Al2PtZr6 (space group P-62m, hexagonal) was studied in r²SCAN, where its reflectivity at 450 nm equals 59 %, its reflectivity at 550 nm equals 53 %, its reflectivity at 633 nm equals 53 % and its reflectivity at 650 nm equals 53 %. Zn2TeSe (space group P3m1, trigonal) was studied in r²SCAN + SOC, where its VB spin splitting equals 0.00 meV, its SOC-induced conduction-band spin splitting equals 0.00 meV and its conduction band spin splitting parameter α_c equals 0.09 eV Å. Within r²SCAN, Dy2SrS4 (space group Pnma, orthorhombic) is found to have an electron effective mass m_n* (density of states) of 0.60 m_0, a 300 K effective density of conduction-band states N_C of 1.2e+19 cm⁻³, an energy distance from the lowest conduction band to the next of 0.27 eV, an effective mass of holes of 0.98 m_0, a density of states effective mass of holes of 1.4 m_0 and a VB effective density of states at 300 K of 4.2e+19 cm⁻³. IrSr2B10 (space group Pbam, orthorhombic) was studied in r²SCAN, where its ρ × λ (worst axis) equals 44.5 ×10⁻¹⁶ Ω m². Within r²SCAN, Co2ZnAl3 (space group P4/mmm) is found to have a single-crystal elastic constant C11 of 227 GPa, a single-crystal elastic constant C12 of 105 GPa, a single-crystal elastic constant C13 of 106 GPa, a single-crystal elastic constant C33 of 186 GPa, a single-crystal elastic constant C44 of 115 GPa and a single-crystal elastic constant C66 of 107 GPa. Within r²SCAN, Rb3As5O9 (space group P31m, trigonal) is found to have an electron effective mass in the ab plane of 0.51 m_0 and a m_e*[001] of 1.5 m_0. Within r²SCAN, Ag3Pd4 (space group I4/mmm, tetragonal) is found to have a ρ × λ (worst axis) of 13.9 ×10⁻¹⁶ Ω m². Al4RhEu2Ge2 (space group I4/mmm, tetragonal) was studied in r²SCAN, where its total magnetic moment per atom equals 0.00 μB per atom. potassium cyanide (space group Cc, monoclinic) was studied in r²SCAN, where its bulk modulus B_0 equals 16 GPa. In experiments on KCN (NaCl type, Fm-3m), the bulk modulus is 14.3 GPa. Within r²SCAN, NpPaLi2O6 (space group R-3, rhombohedral) is found to have an electron effective mass in the ab plane of 13 m_0 and a m_e*[001] of 15 m_0. Within r²SCAN, Al11RhMg (space group C2/m, monoclinic) is found to have a closest Rh–Al contact distance of 2.57 Å, a minimum Al–Al interatomic distance of 2.59 Å and a closest Mg–Al contact distance of 3.19 Å. Within r²SCAN+rVV10, GaAgNaCl5 (space group C2/c, monoclinic) is found to have a ΔE_hull of 67 meV atom⁻¹, a cohesive energy of 3.11 eV atom⁻¹ and a theoretical density of 3.02 g/cm³. scheelite-type sodium bismuth tungstate (space group I-4, tetragonal) was studied in r²SCAN, where its theoretical min. direct gap (incl. SOC) equals 3.29 eV. When NaBiW2O8 (alloy, I41/a) is measured, the band gap is 3.6 eV (10 K, optical transmission). In2NbHf5 (space group I4/mmm, tetragonal) was studied in r²SCAN, where its Fermi-level DOS projected onto Hf 5d orbitals (per eV per Hf atom) equals 0.73, its Fermi-level DOS projected onto Nb 4d orbitals (per eV per Nb atom) equals 0.71, its Fermi-level DOS projected onto In 5s orbitals (per eV per In atom) equals 0.048 and its Fermi-level DOS projected onto In 5p orbitals (per eV per In atom) equals 0.31. Within r²SCAN+rVV10, AgErBaSe3 (space group Cmcm, orthorhombic) is found to have an effective electron mass in the a direction of 0.37 m_0, a m_e* along b of 0.97 m_0 and a m_e*[001] of 1.0 m_0. Within r²SCAN, AlGaFe (space group I4mm, tetragonal) is found to have an ε_2 at 0.5 eV excluding the intraband (Drude) term of 4.8, an ε_2 at 0.75 eV excluding the intraband (Drude) term of 12, an ε_2 at 1 eV excluding the intraband (Drude) term of 21, an ε_2 at 1.25 eV excluding the intraband (Drude) term of 20, an ε_2 at 1.5 eV excluding the intraband (Drude) term of 19 and an ε_2 at 2 eV excluding the intraband (Drude) term of 21.